formula & space group & method & remark & result & expt. \\
\hline
CaCrMoO4 & Imma & r2SCAN+U & the magnetic order is undecided & maximum atomic magnetic moment μ_max 2.48 μ_B; net magnetization 0.00 T; ferromagnetic stabilization energy relative to the lowest competing magnetic order -36 meV per magnetic atom & - \\
NaMnF4 & C2/m & r2SCAN+rVV10 & the magnetic order is undecided & maximum atomic magnetic moment μ_max 3.20 μ_B; net magnetization 0.61 T; ferromagnetic stabilization energy relative to the lowest competing magnetic order -0.1 meV per magnetic atom & NaMnF4 (P21/c): ordered moment 3.52 μB (for Mn, 4 K, neutron powder diffraction) \\
tetragonal calcium manganese silicide (CaMn2Si2) & I4/mmm & DFT (r2SCAN) & - & maximum atomic magnetic moment μ_max 3.47 μ_B; net magnetization 0.00 T; abs((N_↑ − N_↓)/(N_↑ + N_↓)) at E_F 0.0 %; ferromagnetic stabilization energy relative to the lowest competing magnetic order -191.3 meV per magnetic atom & - \\
rhombohedral palladium platinum fluoride (PdPtF6) & R-3 & DFT-PBE & - & maximum atomic magnetic moment μ_max 1.27 μ_B; net magnetization 0.21 T; ferromagnetic stabilization energy relative to the lowest competing magnetic order 7 meV per magnetic atom & saturation moment per atom 0.212 μB (LiSbF6 type, 4.2 K, magnetization vs 1/H) \\
hexagonal Ba2Mn2Sb2O & P63/mmc & DFT (r2SCAN) & - & maximum atomic magnetic moment μ_max 3.69 μ_B; net magnetization 0.00 T; ferromagnetic stabilization energy relative to the lowest competing magnetic order -103 meV per magnetic atom & - \\
Pb4MnS5 & Pmmn & DFT (r2SCAN) & - & maximum atomic magnetic moment μ_max 4.03 μ_B; net magnetization 0.00 T; ferromagnetic stabilization energy relative to the lowest competing magnetic order -431 meV per magnetic atom & - \\
tetragonal ThCo2Sn2 intermetallic & P4/nmm & DFT (r2SCAN) & - & maximum atomic magnetic moment μ_max 1.15 μ_B; net magnetization 0.00 T; abs((N_↑ − N_↓)/(N_↑ + N_↓)) at E_F 0.0 % & - \\
TaPt2Zn & I4/mmm & DFT (r2SCAN) & - & maximum atomic magnetic moment μ_max 0.27 μ_B; net magnetization 0.14 T; abs((N_↑ − N_↓)/(N_↑ + N_↓)) at E_F 6 %; ferromagnetic stabilization energy relative to the lowest competing magnetic order 9 meV per magnetic atom & - \\
orthorhombic copper molybdenum iodide (CuMoI4) & Pmc21 & HSE06+D3 & - & maximum atomic magnetic moment μ_max 2.15 μ_B; net magnetization 0.00 T; ferromagnetic stabilization energy relative to the lowest competing magnetic order -234 meV per magnetic atom & - \\
tetragonal potassium iron fluoride (K2FeF6) & I4/mmm & DFT-PBE & - & maximum atomic magnetic moment μ_max 2.99 μ_B; net magnetization 0.31 T & - \\
orthorhombic YMnO3 & Pnma & r2SCAN+U & - & maximum atomic magnetic moment μ_max 3.35 μ_B; net magnetization 0.82 T; ferromagnetic stabilization energy relative to the lowest competing magnetic order 5 meV per magnetic atom & ordered moment 3.1 μB (orthorhombic, for Mn, helical magnetic structure, neutron diffraction); YMnO3 (hexagonal, P63cm): saturation moment per atom 0.04 μB (in a saturating field, average per Mn over oxygen-deficient strained film on Al2O3 with coexisting ferromagnetic and antiferromagnetic regions, SQUID magnetometry) \\
SrCr2As2 & I4/mmm & DFT (r2SCAN) & - & maximum atomic magnetic moment μ_max 3.13 μ_B; net magnetization 0.00 T; abs((N_↑ − N_↓)/(N_↑ + N_↓)) at E_F 0.0 %; ferromagnetic stabilization energy relative to the lowest competing magnetic order -246 meV per magnetic atom & ordered moment 1.9 μB (polycrystal, for Cr, 12 K, neutron powder diffraction) \\
tetragonal potassium nickel palladium fluoride (K2NiPdF6) & P4/mmm & r2SCAN+U & - & maximum atomic magnetic moment μ_max 1.71 μ_B; net magnetization 0.00 T; ferromagnetic stabilization energy relative to the lowest competing magnetic order -235 meV per magnetic atom & - \\
MnBr2·2H2O & Immm & r2SCAN+rVV10 & - & maximum atomic magnetic moment μ_max 4.08 μ_B; net magnetization 0.00 T; ferromagnetic stabilization energy relative to the lowest competing magnetic order -46 meV per magnetic atom & - \\
tetragonal Mn4NI5 & I-4 & r2SCAN+U+rVV10 & - & maximum atomic magnetic moment μ_max 3.88 μ_B; net magnetization 0.00 T; ferromagnetic stabilization energy relative to the lowest competing magnetic order -105 meV per magnetic atom & - \\
RbKFeCl5 & Pmmm & r2SCAN+U & - & maximum atomic magnetic moment μ_max 4.02 μ_B; net magnetization 0.00 T; ferromagnetic stabilization energy relative to the lowest competing magnetic order -112 meV per magnetic atom & - \\
orthorhombic NiFeO(AsO4) & Imma & r2SCAN+U & - & maximum atomic magnetic moment μ_max 4.00 μ_B; net magnetization 0.37 T; ferromagnetic stabilization energy relative to the lowest competing magnetic order -44 meV per magnetic atom & - \\
monoclinic cesium silver copper fluoride (CsAgCuF6) & C2/c & DFT (r2SCAN) & - & maximum atomic magnetic moment μ_max 1.11 μ_B; net magnetization 0.00 T & - \\
monoclinic Eu8Cl15F & Pm & r2SCAN+rVV10 & - & maximum atomic magnetic moment μ_max 6.87 μ_B; net magnetization 1.14 T; ferromagnetic stabilization energy relative to the lowest competing magnetic order 1 meV per magnetic atom & - \\
tetragonal cadmium iron sulfide (CdFeS2) & I-42d & DFT (r2SCAN) & - & maximum atomic magnetic moment μ_max 3.24 μ_B; net magnetization 0.00 T & - \\
orthorhombic manganous ferrite (MnFe2O4) & Imma & r2SCAN+U & - & maximum atomic magnetic moment μ_max 4.08 μ_B; net magnetization 0.00 T; ferromagnetic stabilization energy relative to the lowest competing magnetic order -206.4 meV per magnetic atom & MnFe2O4 (spinel, Fd-3m): ordered moment 4.6 μB (for Mn, 4.2 K, tetrahedral A site, neutron diffraction), saturation magnetisation 0.513 T \\
B2 TiCo & Pm-3m & DFT (r2SCAN) & - & maximum atomic magnetic moment μ_max 1.41 μ_B; net magnetization 0.39 T; abs((N_↑ − N_↓)/(N_↑ + N_↓)) at E_F 66 %; ferromagnetic stabilization energy relative to the lowest competing magnetic order 84 meV per magnetic atom & - \\
cubic chromium tungsten nitride (Cr2WN4) & Fd-3m & DFT (r2SCAN) & - & maximum atomic magnetic moment μ_max 2.35 μ_B; net magnetization 0.00 T; ferromagnetic stabilization energy relative to the lowest competing magnetic order -135 meV per magnetic atom & - \\
monoclinic potassium technetium oxide (K2TcO3) & C2/m & DFT (r2SCAN) & - & maximum atomic magnetic moment μ_max 1.68 μ_B; net magnetization 0.00 T; ferromagnetic stabilization energy relative to the lowest competing magnetic order -122.4 meV per magnetic atom & - \\
V3BN & Cmcm & DFT (r2SCAN) & - & maximum atomic magnetic moment μ_max 0.08 μ_B; net magnetization 0.03 T; abs((N_↑ − N_↓)/(N_↑ + N_↓)) at E_F 1 %; ferromagnetic stabilization energy relative to the lowest competing magnetic order 0.2 meV per magnetic atom & - \\
orthorhombic triiron phosphide (Fe3P) & Pnma & DFT-PBE & - & maximum atomic magnetic moment μ_max 2.31 μ_B; net magnetization 1.42 T; abs((N_↑ − N_↓)/(N_↑ + N_↓)) at E_F 41 %; ferromagnetic stabilization energy relative to the lowest competing magnetic order 67 meV per magnetic atom & Fe3P (I-4): ordered moment 1.83 μB (for Fe, neutron diffraction); Fe3P (tetragonal, I-4): saturation magnetisation 1.19 T (293 K) \\
triclinic Co8O3(PO4)4Cl & P1 & r2SCAN+U & - & maximum atomic magnetic moment μ_max 2.80 μ_B; net magnetization 0.03 T; ferromagnetic stabilization energy relative to the lowest competing magnetic order -63 meV per magnetic atom & - \\
monoclinic lithium cobalt nitride (LiCoN) & P21/c & r2SCAN+rVV10 & - & maximum atomic magnetic moment μ_max 1.31 μ_B; net magnetization 0.00 T; ferromagnetic stabilization energy relative to the lowest competing magnetic order -81 meV per magnetic atom & - \\
monoclinic manganese beryllium nitride (Mn3Be2N) & C2/m & r2SCAN+rVV10 & - & maximum atomic magnetic moment μ_max 3.65 μ_B; net magnetization 0.00 T; abs((N_↑ − N_↓)/(N_↑ + N_↓)) at E_F 0.0 %; ferromagnetic stabilization energy relative to the lowest competing magnetic order -141.1 meV per magnetic atom & - \\
hexagonal GdPtGa intermetallic & P-62m & DFT (r2SCAN) & - & maximum atomic magnetic moment μ_max 7.10 μ_B; net magnetization 1.44 T; abs((N_↑ − N_↓)/(N_↑ + N_↓)) at E_F 3 %; ferromagnetic stabilization energy relative to the lowest competing magnetic order 13 meV per magnetic atom & - \\
FeCrF6 & R-3 & DFT (r2SCAN) & - & maximum atomic magnetic moment μ_max 4.01 μ_B; net magnetization 0.24 T; ferromagnetic stabilization energy relative to the lowest competing magnetic order -61 meV per magnetic atom & - \\
tetragonal iron vanadium selenide (FeV2Se4) & I-4m2 & r2SCAN+rVV10 & - & maximum atomic magnetic moment μ_max 3.50 μ_B; net magnetization 0.00 T; abs((N_↑ − N_↓)/(N_↑ + N_↓)) at E_F 99 %; ferromagnetic stabilization energy relative to the lowest competing magnetic order -85 meV per magnetic atom & - \\